niobium disilicide (space group Cmcm), (001)-plane biaxial strain: +2.4%, cell clamped out of plane
functional: r2SCAN meta-GGA
mean nearest-neighbour distance: 2.549 Å
d_min(Nb–first shell): 2.670 Å
d_max from Nb to its first coordination shell: 3.060 Å

Sn3SeS (space group Cmcm)
functional: PET-OMat-S (machine-learned potential)
lowest q = 0 optical phonon frequency ν_opt (minus sign if imaginary): -58.91 1/cm

MnAg2 (space group P4/nmm)
functional: SevenNet-l3i5 (machine-learned potential)
remark: not the ground state; without LO-TO splitting
highest optical phonon frequency at Γ: 264 1/cm

GaAlB2P4 (space group Pm), -0.8% isotropic strain within the (100) plane
functional: DFT (PBEsol)
V/N: 16 Å^3/atom

GaAl2AsSb2 (space group P3m1)
functional: mTASK
harmonic mean of the directional hole effective masses: 0.225 m₀

Ga2CS (space group I-42d), -3.6% biaxial strain in the (100) plane, other dimensions held
functional: r2SCAN meta-GGA
lowest q = 0 optical phonon frequency ν_opt (minus sign if imaginary): 116.7 1/cm
mean high-frequency relative permittivity: 7.091
direction-averaged n(0): 2.663

Ga2NSb (space group Pmc21), at 2 gigapascals
functional: HSE06 hybrid DFT
electronic density of states near the Fermi level (within about 0.2 eV): 0.124 states/eV per atom

GaAl3N4 (space group P3m1), under uniaxial strain of +2.4% in the [0001] direction
functional: DFT-LDA
theoretical lowest direct bandgap: 3.171 eV
expt.: Al0.75Ga0.25N (alloy, wurtzite, P63mc): band gap = 5.25 eV (film, 300 K, deep-UV photoluminescence)

Cu2Ga (space group P-3m1)
functional: PBEsol+D3
electronic density of states near the Fermi level (within about 0.2 eV): 0.212 states/eV per atom

CoPdCu2N (space group P4/mmm)
functional: DFT (PBEsol)
transverse elastic wave velocity in the polycrystal: 2.864 km/s
elastic-constant Debye temperature TD: 430.8 K

CuNi3 (space group Fmmm)
functional: MS0
net magnetization: 0.5 μ_B/atom

Ga5In2As4Sb3 (space group R3m)
functional: SOGGA11
V/N: 27 Å^3/atom

HfZr2SiO8 (space group I-42m), at 15 gigapascals
functional: HSE06 hybrid DFT
V/N: 10 Å^3/atom

ZB indium monophosphide, under uniaxial strain of +1.6% in the [110] direction
functional: r²SCAN+D3(BJ)-ATM
strain energy per atom: 1.849 meV per atom
σ_uniaxial (tensile > 0): 1.445 GPa

Ba3Ta2O8 (space group R-3m)
functional: r2SCAN meta-GGA
mean high-frequency relative permittivity: 3.460
direction-averaged n(0): 1.860
signed birefringence (nε − nω): 0.031

tetragonal SiS2 (space group I-42d), +0.75% uniaxial strain along [110]
functional: AM05
V/N: 22 Å^3/atom
expt.: unstrained SiS2 (I-42d): volume = 21.34 Å³/atom (diffraction)